r2SCAN predicts that FeNiPd₂P₂ [P4̄m2, no. 115] has an average volume per atom of 12.6 Å3/atom.
r2SCAN gives Cd₃Mg₅S₆Se₂ [P3m1, no. 156] a mass density of 3.422 g/cc, a mean nearest-neighbour distance of 2.492 Å, a lattice parameter a of 4.111 Å, a unit-cell parameter c of 26.82 Å and a ⟨dNN⟩ (Mg site, 4-fold coordination) of 2.492 Å.
vdW-DF3-opt1 gives CsMg4PAs2 [P4/mmm] (at 3 GPa) a calculated band-gap energy of 0.99 eV.
evGW0@r²SCAN gives Mg₂STe [I4̄2d, no. 122] (at 2 GPa) a calculated band-gap energy of 4.22 eV.
MACE-MPA-0 (machine-learned potential) predicts that Ca₂Sn₃Al [Cm, no. 8] has a lowest zone-center optical phonon frequency (negative if imaginary) of 46.21 1/cm.
PBEsol gives ZnSiSe₃ [R3̄, no. 148] a hole conductivity effective mass (directional harmonic mean) of 0.333 mₑ, a GH of 18.20 GPa, a modulus of elasticity (Hill average) of 47.14 GPa, a second-order elastic constant C11 of 151.0 GPa and a second-order elastic constant C12 of 58.29 GPa.
SevenNet-0 (machine-learned potential) gives Zr₄Zn₃In [P4/mmm, no. 123] an average volume per atom of 19.6 Å3/atom.
PBEsol gives Rb₂HOBr [P2₁/m, no. 11] (+1% uniaxial strain along [001]) a static dielectric constant of 6.7.
MACE-MPA-0 (machine-learned potential) gives stannite copper zinc germanium selenide (-1% biaxial strain in the (001) plane) a lowest zone-center optical phonon frequency (negative if imaginary) of 61.50 1/cm.
r2SCAN predicts that Y3LuZn2In2 [P-4m2] has a bulk modulus of 66 GPa.
PBEsol predicts that YScAgIn [F-43m] has an elastic Debye temperature θD of 252.4 K.
HSE06 gives InAl₄Sb₄P [Cm, no. 8] a bulk modulus of 58 GPa.
LDA predicts that ZnHgSe2 [Cm] has a highest Gamma-point phonon wavenumber of the calculated cell of 227.1 1/cm.
PBEsol gives Pt₂CoAl₃ [P4/mmm, no. 123] (-0.75% uniaxial strain along [110]) a density of states within about 0.2 eV of the Fermi energy of 0.488 states/eV per atom, a strain energy per atom of 0.253 meV atom⁻¹ and a uniaxial normal stress (compression negative) of -1.274 GPa.
PBEsol gives ScTaC2 [R-3m] a lowest zone-center optical phonon frequency (negative if imaginary) of 192.0 1/cm, a phonon contribution to the basal-plane electrical resistivity at 300 K of 15.75 micro-ohm cm, a c-axis ρe-ph at 300 K of 16.66 micro-ohm cm, an e-ph coupling constant of 0.219 and an electronic mean free path at T = 300 K of 16.91 nm.
HSE06 gives CoPt [Pmma] (remark: not the ground state) a density of states within about 0.4 eV of the Fermi energy of 0.338 states/eV per atom, a GH of 55.19 GPa, a modulus of elasticity (Hill average) of 150.0 GPa, a highest Gamma-point phonon wavenumber of the calculated cell of 224.4 1/cm, a largest local spin magnetic moment μ_spin of 2.461 Bohr magnetons and a Poisson's ratio νH in the Hill approximation of 0.359. Experiment gives CoPt (P4/mmm) an ordered moment of 1.7 μB (for Co, on a powder). Experiment gives CoPt (phase not stated) a Young's modulus of 196.13 GPa (tempered after quenching, partly ordered).